First-principles data

CoIr₂ (P3̄m1, no. 164) / SevenNet-0 (machine-learned potential) / volume per atom: 13.3 Å3/atom
PbHfS₃ (Pnma, no. 62), -1.5% [010] uniaxial strain / GGA-PBE / volume per atom: 24.8 Å3/atom; vs measured: unstrained PbHfS3 (Pnma): volume = 23.40 Å³/atom (diffraction)
Sn₂PbSi (P3m1, no. 156), pressure: 4.5 GPa / PBEsol+D3(BJ) / calculated energy gap: 0.00 eV
RbWN₂F (P4/mmm, no. 123) / r²SCAN / volume per atom: 13.7 Å3/atom
In₂AlAs₃ (Pm, no. 6), +1.2% [100] uniaxial strain / GGA-PBEsol / volume per atom: 26.4 Å3/atom
Ni₂HfMnO₆ (R3, no. 146) / RPBE (remark: not the ground state) / calculated energy gap: 0.85 eV
LaRhSi3 (I4mm) / RPBE / volume per atom: 18.5 Å3/atom
CaZn₂O₃ (R3, no. 146), pressure: 5 GPa / SevenNet-0 (machine-learned potential) / volume per atom: 13.4 Å3/atom
TeMo3O12 (Pm) / r²SCAN (remark: doubtful) / density of states within about 0.4 eV of the Fermi energy: 0.069 states/eV per atom
AlIn₃As₄ (P4̄3m, no. 215) / PET-OMAD-S (machine-learned potential) / lowest optical phonon frequency at Γ (imaginary shown as negative): 46.38 1/cm
ZrPtS₄ (C2/m, no. 12), +1.5% (100) biaxial strain, out-of-plane dimension fixed / PBE+D3(BJ) / strain energy per atom: 3.907 meV/atom / mean in-plane stress (negative in compression): 2.125 GPa
monoclinic GaAlO3 (C2/m), -2% biaxial strain in the (001) plane / GGA-PBEsol / CBM effective mass: 0.32 m0
Cd₂ZnTe₃ (P3m1, no. 156), P3m1 site ordering, fraction of unlike pairs = 17% / GGA-PBEsol (remark: doubtful: it includes the strain energy of another functional's geometry) / total energy with respect to the P3m1 configuration with 33% unlike-atom pairs: 0.208 meV/atom
SrAu₂ (P6/mmm, no. 191), -0.5% biaxial strain parallel to (0001) / r²SCAN / density of states within about 0.2 eV of the Fermi energy: 0.306 states/eV per atom / Fermi velocity averaged over the Fermi surface: 8.415 10⁵ m/s / strain energy per atom: 0.667 meV/atom / mean in-plane stress (negative in compression): -0.837 GPa
ilmenite-type ZnGeO3 (R-3), -1% uniaxial strain along [1-100] / GGA-PBE / unit-cell edge length c: 14.11 Å / ρ: 5.989 g/cm3 / nearest-neighbor distance averaged over all atoms: 1.920 Å / shortest O–X distance (X in the first shell): 1.892 Å / maximum first-shell bond length around oxygen: 2.029 Å / strain averaged over the two transverse directions: 0.344 %; vs measured: ZnGeO3 (ilmenite type, high-pressure phase, R-3): a = 4.957, c = 13.86 Å
Pb₃ZrTi₂O₉ (Pmm2, no. 25) / MACE-MPA-0 (machine-learned potential) (remark: doubtful: it relaxed to a cell whose proportions differ from the given one's by over 8%) / bulk elastic modulus: 67 GPa